Calculated properties

* TeO2 in P42/mnm: PET-OMAD-S (machine-learned potential) volume per atom 14.7 Å^3/atom; vs experiment: volume 14.50 Å³/atom (diffraction)
* Fe in Fd-3m, cubic: PET-OMat-S (machine-learned potential) volume per atom 12.0 Å^3/atom; vs experiment: Fe (Im-3m): volume 11.76 Å³/atom (298 K, diffraction)
* NaLaZn2Cd2P4 in Pm, +3% uniaxial strain along [010]: PBEsol volume per atom 21.1 Å^3/atom
* InGaAlSb₃ in P3m1, trigonal: PBEsol volume per atom 30.8 Å^3/atom
* ordered WS₁.₅Se₀.₅ in P3m1, trigonal: PBE+D3(BJ) volume per atom 18.0 Å^3/atom
* monoclinic Ag₂Te, -0.75% equibiaxial strain in (001): SevenNet-l3i5 (machine-learned potential) volume per atom 23.4 Å^3/atom; vs experiment: unstrained Ag2Te (P21/c): volume 22.56 Å³/atom (297 K, diffraction)
* MgSnO₃ in R3m, rhombohedral: LDA volume per atom 12.9 Å^3/atom
* SnP₃ in R-3m, rhombohedral: optB88-vdW volume per atom 21.9 Å^3/atom; vs experiment: volume 20.65 Å³/atom (diffraction)
* GeSb₂Te₄ in R-3m, rhombohedral: rVV10 volume per atom 31.6 Å^3/atom
* CoNiSi4 in P4/mmm, -3% biaxial strain in the (001) plane: GFN1-xTB (tight binding) volume per atom 14.2 Å^3/atom
* ordered Si₀.₈₇₅Ge₀.₁₂₅ in P-43m, cubic, +1.2% equibiaxial strain in (001): Tersoff (force field) volume per atom 20.6 Å^3/atom
* ordered MnSe₀.₂₅Te₀.₇₅ in P-6m2, hexagonal: PET-OMat-S (machine-learned potential) (remark: not the ground state) volume per atom 22.2 Å^3/atom
* cubic SrSnO₃: PBEsol volume per atom 13.4 Å^3/atom; vs experiment: SrSnO3 (Pnma): volume 13.13 Å³/atom (diffraction)
* In2AlGaO6 in R3: PBEsol volume per atom 10.9 Å^3/atom
* TaSbSe₅ in Cmcm, orthorhombic: SevenNet-0 (machine-learned potential) volume per atom 49.8 Å^3/atom
* chlorargyrite (AgCl): CHGNet 0.3.0+D3(BJ) (machine-learned potential) volume per atom 20.9 Å^3/atom; vs experiment: volume 21.33 Å³/atom (diffraction)